iron(III) sulfide in R-3 by MACE-MPA-0 (machine-learned potential) → volume 14 Å3/atom
CdHg3S2Te2 in R3m by MACE-MPA-0 (machine-learned potential) → enthalpy of formation -0.2 eV atom⁻¹
Mg2Sc2Co in I4/mmm, under an applied pressure of 8 GPa by PBEsol+DMFT → largest lasting magnetic moment of any d shell in the paramagnetic regime 0.325 Bohr magnetons, largest unscreened (instantaneous) d-shell local moment 1.430 Bohr magnetons, quasi-particle mass in units of the bare band mass 1.330
Sc2TaFe in Imm2 by PBEsol → bulk modulus B0 110 GPa
double perovskite La2FeCoO6 in R-3 by SCAN → magnetization M 0.5 μB/atom
Sc6CuTeSe in P-62c by HSE06 → calculated electronic band gap 0.0 eV
cobalt oxyfluoride in P41212, ++−− spin pattern by LDA → calculated electronic band gap 0.0 eV
W3MoO12 in I4mm, uniaxial [100] strain of +2.4% by r2SCAN → volume 14 Å3/atom
MnIr3O8 in R-3m by rev-vdW-DF2 → enthalpy of formation -0.9 eV atom⁻¹
manganese aluminum germanide in Pmmn, parallel spin configuration by LDA → mean density of states in a window of roughly ±0.4 eV centred on EF 0.638 states/eV per atom, spin polarization near the Fermi level -47.23 %, maximum local spin moment 1.561 Bohr magnetons; vs measured: MnAlGe (P4/nmm): ordered moment 1.4 μB (powder, for Mn, neutron diffraction)
La3Ag2NiGa2Sn in Cm by MACE-MPA-0 (machine-learned potential) → bulk modulus B0 59 GPa
Ga3PAsSb in P3m1 by PBEsol → enthalpy of formation -0.2 eV atom⁻¹
MnFe5Pd2 in Pmmm, (001)-plane biaxial strain: +1% by SevenNet-0 (machine-learned potential) (remark: doubtful: it relaxed to a cell whose proportions differ from the given one's by over 8%) → volume 13 Å3/atom
Hf4Al3 in P6/mmm by LDA → mean density of states in a window of roughly ±0.2 eV centred on EF 0.434 states/eV per atom
Sr4Hf3RuO12 in P4/mmm by SevenNet-0 (machine-learned potential) (remark: without LO-TO splitting) → highest optical phonon frequency at Γ 758 cm-1
Nb2MnFeIr2Al2 in P-4m2, (001)-plane biaxial strain: +0.75% by LDA → magnetization M 0.1 μB/atom
C4H5N3O5 in P-1 by GW (G0W0 from PBE) → calculated Eg (direct) 5.031 eV
CsRbH2 in P4/mmm by PBEsol+D3(BJ) → enthalpy of formation -0.4 eV atom⁻¹
MgV2B6 in P6/mmm by r2SCAN → D_calc 4.315 g/cm³, mean nearest-neighbour (NN) spacing 1.917 Å, unit-cell parameter a 5.193 Å, unit-cell edge length c 3.148 Å, ⟨d⟩ from the V site to its 12 NNs 2.335 Å
Zn5STe4 in R-3m by MS2 (remark: doubtful) → mean density of states in a window of roughly ±0.2 eV centred on EF 0.343 states/eV per atom
C7H5Cl2NO2 in P-1, constrained to the C7H5Br2NO2 lattice by LDA → directionally averaged hole effective mass (harmonic mean) 3.644 m₀
vanadium(III) bromide in C2/m, AFM, alternating (100) planes by rVV10 → volume 27 Å3/atom
Ag2CuAu3 in P3m1 by r2SCAN → mean density of states in a window of roughly ±0.2 eV centred on EF 0.284 states/eV per atom
HgIrLi2 in I4/mmm by r2SCAN → enthalpy of formation -0.1 eV atom⁻¹
Zn2SnGeP4 in C2, ordered, space group C2 by SevenNet-l3i5+D3(BJ) (machine-learned potential) → G_VRH 27.79 GPa, Young's modulus E in the Hill approximation 73.77 GPa, maximum zone-centre vibrational frequency of the computational cell 335.9 cm-1, E − E(I-4 ordering) 3.109 meV atom⁻¹, VRH Poisson's ratio 0.327, longitudinal wave velocity of the polycrystalline aggregate 4.952 km s⁻¹
In2Al5P6As in R3m by HSE06 → calculated Eg (direct) 2.783 eV
Y2Pd2O5 in P42/m, constrained to the Y2Co2O5 lattice by r2SCAN → elastic constant C33 431.2 GPa, elastic constant C44 57.49 GPa, VRH Poisson's ratio 0.354, longitudinal wave velocity of the polycrystalline aggregate 6.626 km s⁻¹, S-wave velocity of the polycrystalline material 3.147 km s⁻¹, Debye temperature from elastic wave velocities 467.5 K
Sc2PdSb3 in P-4m2, (001)-plane biaxial strain: +0.75% by SCAN+rVV10 → mean density of states in a window of roughly ±0.2 eV centred on EF 0.622 states/eV per atom, energy relative to the unstrained structure 1.097 meV atom⁻¹, average in-plane stress (σxx + σyy)/2 (tensile > 0) 1.064 GPa
UCoGa in P-62m by PBEsol+SOC → magnetization M 0.3 μB/atom; vs measured: saturation moment per atom 0.2167 μB (spontaneous magnetization)
C6H22Br4N2Sn in P-1, at 2 GPa by EV93 → directionally averaged hole effective mass (harmonic mean) 2.603 m₀
IrIn2 in Fddd, (001)-plane biaxial strain: -1.5% by HSE06 → mean density of states in a window of roughly ±0.4 eV centred on EF 0.377 states/eV per atom, energy relative to the unstrained structure 7.191 meV atom⁻¹, average in-plane stress (σxx + σyy)/2 (tensile > 0) -3.906 GPa
rock-salt ZnO in Fm-3m, +1.5% uniaxial strain along [001] by LDA+U → volume 9 Å3/atom; vs measured: unstrained ZnO (P63mc): volume 11.90 Å³/atom (293 K, diffraction)